Within MACE-MPA-0 (machine-learned potential), the neutral point defect V_Pu in cubic plutonium(II) hydride (PuH2) in Fm-3m (supercell of 24 atoms, under hydrogen-rich conditions) (remark: not the ground state) is found to have a defect formation enthalpy ΔHf of 1.19 eV.
The point defect Sc_Y in cubic Ga12PdY4 in Im-3m (dopant: Sc, 25%) was studied in TM, where its electronic density of states near the Fermi level (within about 0.4 eV) equals 0.274 states/eV per atom.
The (110) facet of monoclinic AgAsO3 in C2/m (8.2 Å thick film) was studied in DFT-HSE06, where its electron affinity (EA) equals 3.91 eV.
The point defect Re_Si in tetragonal tribarium silicate (Ba3SiO5) in I4/mcm (1 out of 4) was studied in DFT-r2SCAN, where its calculated widest DOS gap near the Fermi level EF equals 0.874 eV and its calculated energy separation between the highest filled and lowest empty states equals 0.874 eV.
The (11-20) surface of Ag5Al3 in R3m (4.4 Å film) was studied in DFT-r2SCAN (remark: doubtful: the cells may differ in a second way, such as a distortion that only some of them made, so their differences needn't come from the stated change), where its specific surface energy equals 1.08 J m⁻².
Within HSE12, the neutral point defect V_Se (site 2 of 4) in trigonal Pt2S2Se4Sn in P3m1 (36-atom supercell) is found to have a calculated widest DOS gap near the Fermi level EF of 0.284 eV and a calculated energy separation between the highest filled and lowest empty states of 0.284 eV.
Within DFT-r2SCAN, Hf2Zr2Ir2CoNi in P-4m2 is found to have a mean atomic volume of 17.0 A^3/atom.
Within v2-sregTM, a (10-11) film of ZrB2 (about 13 Å thick, with Hf for the outermost Zr) is found to have a work function of 4.39 eV.
The (11-20) facet of rhombohedral Al2Mo4TaW in R-3m (11.1 Å thick film) was studied in DFT-PBEsol (remark: doubtful), where its electronic density of states near the Fermi level (within about 0.2 eV) equals 0.959 states/eV per atom.
monoclinic CGe2Si3Sn2 in Pm was studied in DFT-r2SCAN, where its mean separation ⟨d⟩ between germanium and its 4 closest neighbors equals 2.395 Å and its mean separation ⟨d⟩ between tin and its 4 closest neighbors equals 2.537 Å.
Within rMS-RPBEl, tetragonal Ag5Pt3 in P4/mmm is found to have an electronic density of states near the Fermi level (within about 0.2 eV) of 0.745 states/eV per atom.
The point defect W_Ta in A15 AuTa3 in Pm-3n (1 out of 24) was studied in optB88-vdW (remark: doubtful: it includes the strain energy of another functional's geometry), where its ΔE_sub equals 0.46 eV.
A neutral Sb-on-Au antisite (8-fold site) in Ca4Au3Sb in I4/mmm (32-atom cell) was studied in mBEEF, where its electronic density of states near the Fermi level (within about 0.4 eV) equals 0.360 states/eV per atom.
A neutral V-on-Hf antisite in HfV2Ga4 in I4/mmm (28-atom cell) was studied in r²SCAN+D3(BJ)-ATM, where its electronic density of states near the Fermi level (within about 0.4 eV) equals 0.455 states/eV per atom, its spin polarisation in the vicinity of the Fermi level equals 7.85 %, its total spin moment ms of the cell equals 1.657 μB and its largest on-site spin moment equals 2.308 μB.
Within OFR2, the neutral point defect V_Lu (site 4 of 4) in rhombohedral Lu4O9Sr3 in R3 (32-atom supercell) is found to have a total spin moment ms of the cell of 3 μB and a largest on-site spin moment of 0.373 μB.
In4TeSe2S in Pm was studied in r²SCANh, where its calculated band gap equals 1.34 eV.
Within DFT-PBEsol, the neutral point defect O_i in monoclinic magnesium metaniobate (MgNb2O6) in P21/c (36-atom supercell) is found to have a calculated widest DOS gap near the Fermi level EF of 2.362 eV and a calculated energy separation between the highest filled and lowest empty states of 2.362 eV. Measurements on undoped MgNb2O6 (Pbcn) find an optical gap of 4.2 eV (single crystal, 15 K, optical absorption edge).
The (100) facet of orthorhombic SiV5 in Cmmm (4.1 Å thick film) was studied in r²SCAN+D3(BJ), where its calculated band gap equals 0.00 eV.
cubic Cs2H6Si in Fm-3m was studied in N12 (remark: doubtful: it includes the strain energy of another functional's geometry), where its formation energy per atom equals -0.12 eV atom⁻¹.
Within PBEsol+DMFT, tetragonal Co2CrTi in P4/mmm is found to have a largest long-lived d-shell local moment in the paramagnetic state of 3.031 μB and a largest instantaneous d-shell magnetic moment of 3.400 μB.
Within DFT-HSE06, the (11-20) facet of rhombohedral GeHfO3 in R3m (8.6 Å thick film) is found to have a mean nearest-neighbour distance of 1.883 Å, a film thickness measured between the outermost atomic centers of 10.14 Å and a minimum interatomic distance of 1.789 Å.
Within BEEF-vdW, the point defect Mo_Ta in orthorhombic Al4Co2TaTi in Pmm2 (1 out of 4) is found to have a ΔE_sub of -0.22 eV.
Bi substituting for Sn (site 2 of 5) in Sn5Ge8Si in Cm (1 in 15) was studied in DFT-HSE06 (remark: doubtful), where its ΔE_sub equals 0.89 eV.
Ta2CN in P-6m2 was studied in DFT-r2SCAN, where its electronic density of states near the Fermi level (within about 0.4 eV) equals 0.492 states/eV per atom.